First-principles data

BaInPt2Sn(010) slab [P21/m, monoclinic], film 7.0 angstroms in thickness; r²SCAN; average distance from each atom to its closest neighbor 2.796 Å; film thickness (nucleus to nucleus) 4.946 Å; separation of the closest pair of atoms 2.609 Å
AuNiZn6 [P4/mmm, tetragonal], neutral zinc-site vacancy (next to 4 Ni and 8 Zn), 32-atom supercell, referenced to the pure elements; PBEsol; formation energy E_f 0.59 eV
As2Ge2Te5 [P-3m1, trigonal]; r2SCAN+rVV10; lattice parameter a 4.113 Å; lattice parameter c 16.86 Å [measured: a = 4.084, c = 17.01 Å (trigonal)]
AuMg4Zn3(10-10) slab [R-3m, rhombohedral], film 5.3 angstroms in thickness; r²SCAN; calculated electronic band gap 0.00 eV
nickel diphosphide (NiP2) [Pnnm, orthorhombic], substitutional silver impurity at the nickel site, dopant: Ag, 12.5%; HSE06; density of states within about 0.4 eV of the Fermi energy 0.213 states/eV per atom
Ga2HfTi2 [P4/mbm, tetragonal]; PET-MAD-S 1.6 (machine-learned potential); formation energy -0.49 eV per atom
Co6Fe5Mn [C2/m, monoclinic], substitutional platinum impurity at the cobalt site (next to 6 Fe and 2 Mn), 1 in every 12 substituted; PET-OMat-S (machine-learned potential); energy of substitution -0.06 eV
Al3Co [Cmcm, orthorhombic], neutral boron interstitial, 24-atom supercell, Al-rich conditions; rSCAN (remark: doubtful: it includes the strain energy of another functional's geometry); formation energy E_f 2.23 eV
Ag2F5Pd [P-1, triclinic], neutral palladium-site vacancy, 32-atom supercell, referenced to the pure elements; mBEEF (remark: doubtful: it includes the strain energy of another functional's geometry); formation energy E_f 2.80 eV
Cd5HgSe4Te2 [Cm], neutral Se vacancy (site 4 of 4), 36-atom cell, from the pure elements; PET-OMat-S (machine-learned potential); formation energy E_f 2.45 eV
HSSc(11-20) slab [P-6m2, hexagonal], film 3.5 angstroms in thickness; WC; electron affinity χ 5.54 eV
HfRhSi(010) slab [Pnma, orthorhombic], film 7.8 angstroms in thickness; MS0 (remark: doubtful: it includes the strain energy of another functional's geometry); E_surf 2.61 J/m^2
AgBiCu2F8 [I422, tetragonal], substitutional chromium impurity at the copper site, 1 in every 4 substituted; PBEsol (remark: doubtful: the moment doesn't fit the electron count, so bands are partly filled on this k-mesh); total magnetization of the cell 6.127 μB; largest atomic spin magnetic moment 2.896 μB
Sc4PdZnAl2 [R-3m], neutral Zn vacancy, 32-atom cell, from the pure elements; r2SCAN+D3(BJ); formation energy E_f 1.93 eV
Br3SnTl [Cmcm, orthorhombic], substitutional sulfur impurity at the bromine site (4-fold site), 1 in every 18 substituted; LDA (remark: doubtful); energy of substitution 1.50 eV
NbO4Rh, (001)-cut slab, thickness t ≈ 13 Å (ordered-cell indices), Se substitution at the outermost O sites; TM; calculated lowest direct band-gap energy E_dir 0.438 eV
Cl6CsMnV(11-20) slab [P312, trigonal], film 6.3 angstroms in thickness; r²SCAN; ionisation energy 6.30 eV
O6OsRa2Y [Fm-3m, cubic], substitutional sulfur impurity at the oxygen site, 1 in every 18 substituted; PBEsol (remark: not the ground state; doubtful); density of states within about 0.4 eV of the Fermi energy 0.236 states/eV per atom; spin polarisation of the electronic states near the Fermi level 16.35 %; total magnetization of the cell 3.021 μB; largest atomic spin magnetic moment 1.393 μB
zircon-type scandium orthoarsenate(110) slab, film 7.1 angstroms in thickness; MACE-MPA-0 (machine-learned potential); E_surf 0.75 J/m^2
As3O16PSc2V2 [Cm, monoclinic]; PET-OMat-S (machine-learned potential); G_VRH 50.92 GPa; VRH Young's modulus 127.2 GPa; highest Γ-point phonon frequency of the simulation cell 1048 cm^-1; energy of mixing ΔE_mix (reference states: ScVP2O8 and ScVAs2O8, both in space group C2/m) 5.273 meV/atom; Poisson's ratio (Voigt–Reuss–Hill average) 0.249; isotropic aggregate V_P 6.250 km/s
ordered Cs0.25Rb0.75GdSe2 [R-3m, rhombohedral]; r²SCAN; bulk modulus B_0 38 GPa
BaGa4O7 [Pmn21], Cd substituting for Ga (site 1 of 2), 1 in 16; r²SCAN; total magnetization of the cell 1 μB; largest atomic spin magnetic moment 0.472 μB
YIrZn [Cmcm], (100) surface, 6.2 Å film; HSEsol; density of states within about 0.2 eV of the Fermi energy 0.344 states/eV per atom
BaCu3O4 [Cmmm]; r2SCAN+D4; largest atomic spin magnetic moment 0.567 μB
Ba3Pb5(110) slab [Cmcm, orthorhombic], film 14.0 angstroms in thickness; r2SCAN+SOC; density of states within about 0.2 eV of the Fermi energy 0.491 states/eV per atom
FeRh2S4 [I41/amd, tetragonal], neutral carbon interstitial, 28-atom supercell, referenced to the pure elements; r2SCAN+SOC (remark: doubtful: it includes the strain energy of another functional's geometry); formation energy E_f 2.23 eV
Ir2La7Te2 [Imm2, orthorhombic]; vdW-DF-C09; density of states within about 0.4 eV of the Fermi energy 1.031 states/eV per atom
Ba4BrH4I3Se4 [Cm, monoclinic]; r²SCAN; formation energy -1.47 eV per atom
Al3NiSc3Si2 [P-62m, hexagonal]; HSE06 (remark: doubtful: it includes the strain energy of another functional's geometry); formation energy -0.80 eV per atom
BaLaTe2 [P4/mmm], neutral La vacancy, 32-atom cell, from the pure elements; r2SCAN+D4; formation energy E_f 1.60 eV
CaRhAl5 [P4/mmm], Pb substituting for Al (12-fold site), 1 in 20; SOGGA11; density of states within about 0.4 eV of the Fermi energy 0.331 states/eV per atom
spinel MgV2O4 [Fd-3m]; HISS (remark: not the ground state); largest atomic spin magnetic moment 1.679 μB [measured: ordered moment = 0.47 μB (for V, the component along c, at a low temperature, by neutron diffraction, on a single crystal)]